Simulation summary

Tl (space group P63/mmc, #194) (+0.5% equibiaxial strain in (0001)) was studied in DFT (PBEsol) (remark: doubtful: the k-mesh, or the interpolation on it, may be too coarse), where its mean atomic volume equals 29.5 A^3/atom. In the lab, unstrained Tl (P63/mmc) shows a volume of 28.04 Å³/atom (5 K, diffraction).

ScTaP2 (space group P-3m1, #164) (+1% equibiaxial strain in (0001)) was studied in DFT (PBEsol), where its mean atomic volume equals 17.2 A^3/atom.

ZrCS (space group C2/m, #12) (+2% equibiaxial strain in (001)) was studied in DFT (PBE), where its mean atomic volume equals 15.6 A^3/atom.

Within EAM (force field), CoAl4 (space group I4/m, #87) ([001] axis strained uniaxially by -0.8%) is found to have a mean atomic volume of 15.4 A^3/atom.

Within MACE-MPA-0 (machine-learned potential), Ni4Cu3In7 (space group P3m1) is found to have a mean atomic volume of 20.3 A^3/atom.

PbGe5C2 (space group P3m1, #156) was studied in DFT-LDA, where its mean atomic volume equals 19.6 A^3/atom.

WC-type VN was studied in DFT (PBEsol), where its mean atomic volume equals 8.4 A^3/atom. As measured, VN (Fm-3m) has a volume of 8.82 Å³/atom (293 K, diffraction).

InGa3Al2P6 (space group Cm) (+0.8% biaxial strain in the (100) plane) was studied in PET-OMAD-S (machine-learned potential), where its mean atomic volume equals 21.3 A^3/atom.

gamma-Nb4N3 (space group I4/mmm) was studied in MACE-MPA-0 (machine-learned potential), where its mean atomic volume equals 12.1 A^3/atom.

Within DFT (PBE), SnGeO4 (space group Pmn21, #31) (-2% equibiaxial strain in (010)) is found to have a mean atomic volume of 11.0 A^3/atom.

Fe4S2TeSe (space group P-6m2, #187) was studied in DFT (PBEsol), where its mean atomic volume equals 13.5 A^3/atom.

Within rev-vdW-DF2, In2PBr (space group P-6m2, #187) is found to have a mean atomic volume of 35.9 A^3/atom.